crystal & space group & case & theory & remark & result & experiment \\
\hline
GaMg$_2$Ge & C2 & - & AM05 & - & theoretical band gap 0.00 eV & - \\
Ta2W2O11 & R-3m & - & MACE-MPA-0+D3(BJ) (machine-learned potential) & - & elastic constant C11 132.8 GPa; elastic constant C12 72.40 GPa; elastic constant C13 25.64 GPa; elastic constant C33 32.55 GPa; elastic constant C44 0.05 GPa & - \\
SrSi & Pnma & - & OFR2 & - & formation energy -0.53 eV/atom & SrSi (Cmcm): formation enthalpy -103.4 kJ/mol (powder, 298 K, Knudsen effusion mass spectrometry and weight loss) \\
Ga$_5$ZnNb$_2$ & Cmmm & lattice parameters set to Hf$_2$ZnGa$_5$ values & HISS+SOC & - & density of states within about 0.2 eV of the Fermi level 0.239 states/eV per atom & - \\
BaAl2O4 & Ama2 & -1% biaxial strain in the (001) plane & DFT (PBEsol) & - & volume 14.5 Å³/atom & unstrained BaAl2O4 (P6322): volume 14.82 Å³/atom (diffraction) \\
In$_2$CuLiTe$_4$ & I$\bar{4}$2m & - & B3LYP & - & volume 33.4 Å³/atom & - \\
NiIrMo$_2$ & P4/mmm & - & BLYP & - & density of states within about 0.2 eV of the Fermi level 0.818 states/eV per atom; mean Fermi velocity 3.838 10⁵ m/s & - \\
InCuPdHf & F$\bar{4}$3m & ε$_{biax}$ = +3% in the (110) plane & DFT (PBEsol) & without LO-TO splitting & highest zone-center phonon 170 cm-1 & - \\
AgMo$_4$ & P$\bar{1}$ & - & hybrid DFT (HSE06) & - & volume 15.8 Å³/atom & - \\
Ga$_2$AlInSc$_2$N$_6$ & Pm & - & DFT (PBEsol) & - & mean electronic relative permittivity 8.842; long-wavelength refractive index (mean over directions) 2.974 & - \\
ScCo3Al4 & Im-3m & - & DFT (r2SCAN) & - & magnetic moment 0.20 μB/atom & - \\
YScIn2N4 & Pmm2 & -3% uniaxial strain along [001] & MS1 & - & theoretical band gap 1.77 eV & - \\
K2La2SSe3 & P3m1 & - & SevenNet-0+D3(BJ) (machine-learned potential) & - & formation energy -1.91 eV/atom & - \\
BiSnCu & F$\bar{4}$3m & under an applied pressure of 3 GPa & DFT (r2SCAN) & without LO-TO splitting & highest zone-center phonon 119 cm-1 & - \\
Cu$_3$RbSe$_2$ & P$\bar{3}$m1 & - & DFT (PBEsol) & - & volume 26.3 Å³/atom & - \\
Ni4Sn5Ge3 & P-43m & +2.4% uniaxial strain along [001] & HISS & doubtful & density of states within about 0.4 eV of the Fermi level 0.251 states/eV per atom & - \\